| compound | space group | system | measured | method | calculated bandgap [eV] |
|---|---|---|---|---|---|
| intermetallic NiPtAl14 | Cmmm | - | - | PBE+rVV10L | 0.00 |
| magnesium cadmium zinc oxide (Mg2CdZnO4) | Pmm2 | - | - | PBEsol+D3(BJ) | 1.24 |
| HfSiO4 | P21/m | - | HfSiO4 (amorphous): band gap = 6.0 eV | PBE+U | 4.64 |
| Sb2STe2 | R3m | - | - | LDA (VWN) | 0.44 |
| Na3Li3Cl4I2 | P2/m | (110) facet, 10.4 Å thin film | - | HSE06@PBE | 4.21 |
| CuPt-ordered GaAlAs2 | - | (11-20) facet, 8.1 Å thin film | - | HSE06@PBE | 1.74 |
| ThCr2Si2-type BaRu2As2 | - | (101) facet, 7.8 Å thin film | bulk BaRu2As2 (I4/mmm): band gap = 0 eV (a metal, no gap) | DFT-PBEsol | 0.00 |
| CuPt-type Ga2AsSb | - | (11-20) facet, 4.2 Å thin film | bulk GaAs0.5Sb0.5 (alloy, F-43m): band gap = 0.81 eV | DFT-PBEsol | 1.20 |
| In3Ga2P3As2 | Cm | - | - | B3LYP | 1.09 |
| NaLiTaNbO6 | R3 | - | - | HSE06@PBE | 5.11 |
| SnO | Pnma | sheet, 3 layers | SnO (P4/nmm): optical gap = 4.2 eV (nanostructure, 1 layer, electron energy-loss onset) | DFT-HSE06 | 2.65 |
| Mg3Se2S | Cmc2_1 | (010) facet, 10.8 Å thin film | - | HSE06@PBE | 3.73 |
| zinc-blende InP | - | (110) facet, 4.2 Å thin film | bulk InP (F-43m): band gap = 1.3 eV (300 K) | WC | 1.71 |
| sodium lithium phosphide (NaLi5P2) | P3m1 | (11-20) facet, 10.8 Å thin film | - | DFT-HSE06 | 1.84 |
| WSeS | P-3m1 | two-dimensional (2D) nanosheet, 3L | WSeS (P3m1): optical gap = 1.9 eV (film, 1 layer, 0 K, photoluminescence) | HSE06@PBE | 1.38 |
| lutetium tantalum oxide (LuTaO4) | P2/c | (001) facet, 10.5 Å thin film | - | HSE06@PBE | 5.35 |
| ScIn2Al3N6 | P31m | - | - | LAK | 2.92 |
| Ge2NCl | Pmn2_1 | two-dimensional (2D) nanosheet, 2L | - | HSE06@PBE | 1.35 |
| scandium aluminum oxide (ScAlO3) | R3c | - | - | HSE03 | 6.31 |
| AlGaN2 | P-4m2 | - | - | PBE0 | 4.78 |
| hafnium tin selenide (HfSnSe4) | C2/m | two-dimensional (2D) nanosheet, 1-layer-thick film | - | GLLB-SC | 1.28 |
| β-GaSe | P63/mmc | sheet, 3 layers | GaSe (P63/mmc): band gap = 2.3 eV (film, 3 layers, 77 K, scanning tunnelling spectroscopy) | HSE06@PBE | 1.99 |
| Tl3AsSe2S | Cm | - | - | PBE0 | 1.83 |
| α-CsReO4 | I4_1/amd | (001) facet, 7.3 Å thin film | - | DFT-PBEsol | 4.40 |